Calculated properties

| Crystal | Symmetry | System | expt. | Theory | Result |
|---|---|---|---|---|---|
| C1 Cl2 O1 Th2 | P4̄m2 | temperature: 300 | - | DFT (r2SCAN) | largest principal value of the r2SCAN BTE lattice thermal conductivity tensor at 300 K 5.63 W/m·K; κ_lat along the lowest-conductivity axis (T = 300 K, r²SCAN) 1.33 W/m·K; κ_L,max/κ_L,min (r2SCAN, 300 K) 4.2; isotope-pure κ_ph at T = 300 K, averaged over directions (BTE, r2SCAN) 4.22 W/m·K; mean phonon Γ/ω (r2SCAN, 300 K) 2.3 %; fraction of the phonon thermal conductivity carried by interband tunneling at 300 K (r2SCAN BTE) 4 % |
| Au1 Cs1 I4 O12 | C2 | - | band gap = 2.6 eV | hybrid DFT (HSE06) | calculated energy band gap 3.7 eV |
| Ba2Rh2Si2Bi | I4/mmm | - | - | DFT (r2SCAN) | ΔH_f -0.9 eV atom⁻¹ |
| Bi4 Li2 Na3 | I4/mmm | - | - | r2SCAN+rVV10 | cell volume per atom 25 Å^3/atom |
| C4 Ta3 Zr1 | P4/mmm | - | - | anisotropic Eliashberg theory in PBEsol | superconducting transition temperature from anisotropic Eliashberg theory 7.4 K |
| Br6 Rb1 Sb1 | C2/c | - | - | hybrid DFT (HSE06) | calculated energy band gap 2.0 eV |
| I6 Na3 Y1 | R3 | - | - | hybrid DFT (HSE06) | calculated minimum direct energy gap 4.46 eV |
| Cu1 Sb1 Te1 | Cmcm | - | - | r2SCAN, from the optical spectrum | plasma frequency of the Drude term 5.79 eV |
| CoAs2O6 | P-31m | - | - | DFT (r2SCAN) | ΔH_f -1.3 eV atom⁻¹ |
| Ca5 F22 Zr3 | P2₁2₁2 | - | - | DFT (r2SCAN) | total magnetic moment per atom 0.0 μ_B/atom |
| Ba2 Br2 F4 O2 U1 | I4/mmm | gap: HSE06, wavelength: 318, thickness: 500 | - | DFT (r2SCAN) | calculated Kane energy E_P of the lowest direct interband transition 0.00 eV |
| Ag2 Tl1 Zr2 | I4/mmm | - | - | DFT (r2SCAN) | spectral bandwidth of optical hyperbolicity 0.00 eV; C* 4; CIE 1976 lightness (L*) 76; a* (+ red, − green) -4; CIELAB b* 0.00; minimum plasma frequency over polarization directions 4.25 eV |